Computed values

HSE predicts that TaNiGa in F-43m (-1% biaxial strain in the (001) plane) has a lowest zone-centre optic mode frequency (negative when imaginary) of 201.1 1/cm. GGA-PBEsol predicts that Li₂AcInSe₃S in Cm, No. 8 has a formation energy per atom of -1.31 eV per atom. HSE predicts that Fr₂MgZnI₆ in P3̄m1, No. 164 has a computed electronic band gap of 3.15 eV. r²SCAN predicts that ZrTiPd₂Cu₂In₂ in P4̄m2, No. 115 has a DOS within ~0.2 eV of E_F of 0.447 states/eV per atom. PET-OMat-S (machine-learned potential) gives LaCu₄ in I4/mmm, No. 139 a formation energy per atom of -0.08 eV per atom. DFT-LDA gives MnNi5 in P4/mmm (remark: not the ground state) a DOS within ~0.2 eV of E_F of 1.798 states/eV per atom, a spin polarisation near the Fermi level of -32.16 % and a maximum atom-resolved spin moment of 2.426 μ_B. PET-OMat-S (machine-learned potential) predicts that Fe₂GeS₄ in I4̄2m, No. 121 has a Voigt–Reuss–Hill shear modulus of 19.34 GPa, a Hill Young's modulus E_H of 48.76 GPa, a Poisson's ratio ν_H in the Hill approximation of 0.260, a longitudinal wave velocity of the polycrystalline aggregate of 4.119 km/s, a polycrystalline transverse sound velocity of 2.344 km/s and an elastic Debye temperature θ_D of 280.9 K. TASK gives Mg₅CdO₆ in P6̄m2, No. 187 an onset of the high-absorption region (α ≥ 10/μm) of 6.490 eV, a reflectivity at 589 nm of 5.670 %, a 589 nm refractive index of 1.625, an imaginary refractive index (589 nm) of 0.000, a 193 nm refractive index of 1.740 and an imaginary refractive index (193 nm) of 0.146. rVV10 predicts that Ge₂InSbSe₅ in R3m, No. 160 (on the lattice of Ge2BiSbSe5) has an average nearest-neighbour interatomic distance of 2.769 Å and a ⟨d_NN⟩ (In site, 6-fold coordination) of 2.884 Å. GGA-PBEsol predicts that Al5As4Sb in I-4m2 (remark: doubtful) has an average electronic part of the relative permittivity of 10.13 and a direction-averaged n(0) of 3.183. GGA-PBEsol gives NaLiCuPS₄ in I4̄, No. 82 (+1.6% biaxial strain in the (001) plane) a volume per atom of 19.2 Å³ per atom. GGA-PBEsol gives RuPSe in P2₁/c, No. 14 (at 3 GPa) a volume per atom of 15.8 Å³ per atom. SevenNet-0 (machine-learned potential) gives Mg₇ZnSn₄ in P4̄3m, No. 215 (on the lattice of Mg7ZnGe4) a lowest zone-centre optic mode frequency (negative when imaginary) of 51.11 1/cm. HSE gives Bi2Sc2STe5 in R3m (remark: doubtful: it includes the strain energy of another functional's geometry) a formation energy per atom of -0.83 eV per atom. GGA-PBEsol gives ScGa₂ in P6/mmm, No. 191 a formation energy per atom of -0.60 eV per atom. mBEEF gives ZrTiPdIn in P4mm a DOS within ~0.2 eV of E_F of 0.921 states/eV per atom. r2SCAN+SOC gives NbPtCu₄ in F4̄3m, No. 216 (+1.6% biaxial strain in the (110) plane) a computed electronic band gap of 0.00 eV. CHGNet 0.3.0 (machine-learned potential) predicts that Ti3Co2Ir3 in P-62m (-2.4% uniaxial strain along [0001]) has a volume per atom of 13.9 Å³ per atom. r²SCAN gives wurtzite GaSb in P6₃mc, No. 186 an isotropic average of the lattice thermal conductivity tensor at room temperature of 30.54 W/mK, a phonon thermal conductivity perpendicular to the c-axis at room temperature of 31.05 W/mK, a lattice thermal conductivity parallel to c (300 K) of 29.53 W/mK and a κ_l,avg (300 K, no isotope scattering) of 31.20 W/mK. Experimentally, GaSb (F-43m) has a thermal conductivity of 40 W/(m K) (300 K). Experimentally, GaSb (cubic, F-43m) has a thermal conductivity of 0.33 W/(cm K) (300 K). Experimentally, GaSb (zincblende, F-43m) has a thermal conductivity of 33 W/(m K) (298 K). GGA-PBEsol gives RbKZnSn in P2₁/m, No. 11 (+1.2% biaxial strain in the (001) plane) an energy difference ΔE with respect to the unstrained lattice of 0.450 meV atom⁻¹ and a ⟨σ_∥⟩ (tension positive) of 0.165 GPa. HSE predicts that Cs₂KMoCl₆ in Fm3̄m, No. 225 has a total magnetic moment per atom of 0.30 μB per atom. HSE gives Nb₂Mo₃ in R3̄m, No. 166 (remark: without LO-TO splitting) a top zone-centre optical mode of 252 1/cm. PET-MAD-S 1.6 (machine-learned potential) predicts that Sc₂BiS in C2/m, No. 12 has a volume per atom of 21.7 Å³ per atom. TPSS gives K₂PtF₄Cl₂ in I4/mmm, No. 139 (remark: doubtful) a harmonic mean of the directional hole effective masses of 2.205 mₑ. r²SCAN gives Cu₆MgAl in Fm3̄m, No. 225 (on the lattice of Pt6MgAl) a lowest zone-centre optic mode frequency (negative when imaginary) of 58.82 1/cm. DFT-LDA gives Sr₂CdBiSb in Cmc2₁, No. 36 a volume per atom of 31.9 Å³ per atom. r²SCAN gives Cs₂NaAsBr₂Cl₄ in I4/mmm, No. 139 a harmonic mean of the directional hole effective masses of 2.384 mₑ and a highest Gamma-point phonon wavenumber of the calculated cell of 254.8 1/cm. r²SCAN gives B3AlP3As in Amm2 (at 4.5 GPa) a volume per atom of 13.9 Å³ per atom. GGA-PBEsol predicts that SnGe₆C in R3m, No. 160 has a volume per atom of 21.1 Å³ per atom. r2SCAN+D3(BJ)-ATM gives Li₂NbBiO₆ in R3̄, No. 148 a formation energy per atom of -2.07 eV per atom. DFT-LDA predicts that hexagonal graphite (C) (+1.2% shear strain between [11-20] and [0001]) has a lowest zone-centre optic mode frequency (negative when imaginary) of 45.08 1/cm. r²SCAN predicts that InBN₂ in P4̄m2, No. 115 has an isotropic average of the lattice thermal conductivity tensor at room temperature of 26.94 W/mK, a phonon thermal conductivity perpendicular to the c-axis at room temperature of 29.19 W/mK, a lattice thermal conductivity parallel to c (300 K) of 22.46 W/mK and a κ_l,avg (300 K, no isotope scattering) of 27.10 W/mK.